DFT results

In5Ga2As3Bi4 in R3m by PET-MAD-S 1.6 (machine-learned potential) (remark: metallic, and in good metals electrons carry most of the heat; the lattice part leaves out scattering by electrons, so may be too high) → lowest q = 0 optical phonon frequency ν_opt (minus sign if imaginary) 18.74 cm-1, average κ_L at room temperature 3.506 W/m-K, κ_ph(300 K) perpendicular to the c axis 3.898 W/m-K, κ_L,c(300 K) 2.724 W/m-K, κ_l,avg (300 K, no isotope scattering) 3.512 W/m-K
CdAl2S4 (cadmium aluminum sulfide) in R-3m by rVV10 → calculated lowest direct band-gap energy E_dir 1.208 eV [experiment: CdAl2S4 (tetragonal, I-4): band gap = 4.2 eV (approximate)]
Ti3C2Si in P6_3/mmc by HSE03 → volume per atom 11.8 Å³/atom [experiment: volume = 11.89 Å³/atom (diffraction)]
RbTaOI3Br in P1 by HSE06+D3(BJ) (remark: doubtful) → effective mass of electrons 0.96 m0
RbCdSbF6 in P312 by r2SCAN → lowest q = 0 optical phonon frequency ν_opt (minus sign if imaginary) -112.6 cm-1, mean clamped-ion dielectric constant 2.297, long-wavelength index of refraction (isotropic average) 1.516, birefringence (n_e − n_o) -0.124
LiI (lithium iodide) in P-3m1 by HSE06+D3 → density 3.414 g/cm3, nearest-neighbor distance averaged over all atoms 2.735 Å, cell parameter a 4.609 Å, length of lattice vector c 7.076 Å, average of the 7 shortest interatomic distances from the Li site 3.050 Å [experiment: LiI (Fm-3m): density = 4.061 g/cm³ (single crystal, 298 K)]
MnCoSi4 in P4/mmm, on the lattice of MnOsSi4 by PBEsol → electronic DOS in a window of about ±0.2 eV centered on the Fermi energy 0.657 states/eV per atom
Cu-Zn-Ga compound Cu3ZnGa2 in P4/mmm by r2SCAN+SOC → electronic DOS in a window of about ±0.2 eV centered on the Fermi energy 0.212 states/eV per atom
BiSbSe3 in Pmn2_1 by r2SCAN+D4 → calculated band gap 0.98 eV
YB2C2 in P4/mbm, at the lattice parameters of LaB2C2 by PBEsol → electronic DOS in a window of about ±0.2 eV centered on the Fermi energy 0.204 states/eV per atom
K2NaLiS2 in P-4m2 by PBEsol → calculated band gap 2.81 eV
SbI3Br2Cl6 in P-1 by rVV10 (remark: without LO-TO splitting) → highest-frequency Γ mode without LO–TO splitting 322 cm-1
Al2CO (aluminium monoxycarbide) in I-42d, +2% uniaxial deformation along [100] by PET-OMAD-S (machine-learned potential) → ΔE vs. the undeformed cell 1.352 meV atom⁻¹, uniaxial stress (tension positive) 1.958 GPa
Y-Li-Au compound YLiAu4 in R3m by PBEsol → electronic DOS in a window of about ±0.2 eV centered on the Fermi energy 0.475 states/eV per atom, G_H 35.02 GPa, isotropic Young's modulus in the Voigt–Reuss–Hill (VRH) scheme 95.56 GPa, single-crystal elastic constant C11 173.5 GPa, single-crystal elastic constant C12 108.0 GPa, single-crystal elastic constant C13 83.16 GPa
Ti-W compound Ti2W3 in R-3m by r2SCAN → cell parameter a 4.487 Å, length of lattice vector c 13.72 Å, density 13.48 g/cm3, nearest-neighbor distance averaged over all atoms 2.702 Å
SnGe5Si2 in R3m by PET-MAD-S 1.6 (machine-learned potential) → lowest q = 0 optical phonon frequency ν_opt (minus sign if imaginary) 47.89 cm-1
cubic cesium cadmium trichloride, biaxial ε_∥ = +4.5%, (001) plane by PBEsol+D3 → ΔE vs. the undeformed cell 21.83 meV atom⁻¹, half-trace of the in-plane stress tensor (compression negative) 2.733 GPa
ScZn2SbO6 in R3, +3.6% uniaxial deformation along [0001] by HSE06+BSE → refractive index at λ = 589 nm from the Bethe–Salpeter equation 2.066
Ti-Ir-Al compound Ti2IrAl5 in C222 by r2SCAN → electrical resistivity at 300 K 46.3 μΩ·cm
Li-Ga compound Li2Ga in Cmcm by r2SCAN → calculated band gap 0.00 eV
strontium gallium telluride SrGa2Te4 in Cccm by PBEsol → formation energy from the elements -0.72 eV per atom
Cd2SnO4 in C2/m by PBEsol → hole effective mass (harmonic mean over directions) 1.351 m0
MoNb2CN2 in I4/mmm by r2SCAN → electronic DOS in a window of about ±0.2 eV centered on the Fermi energy 0.514 states/eV per atom, direction-averaged Drude plasma frequency 7.622 eV, ħω_p,ab 8.664 eV, Drude ħω_p (c-axis component) 4.918 eV, directionally averaged resistivity–mean free path product 5.933 10⁻¹⁶ Ω m², in-plane ρ_0 × λ (⊥ c) 4.808 10⁻¹⁶ Ω m²
NaGaH4 in Cmcm by PBEsol (remark: without LO-TO splitting) → highest-frequency Γ mode without LO–TO splitting 1849 cm-1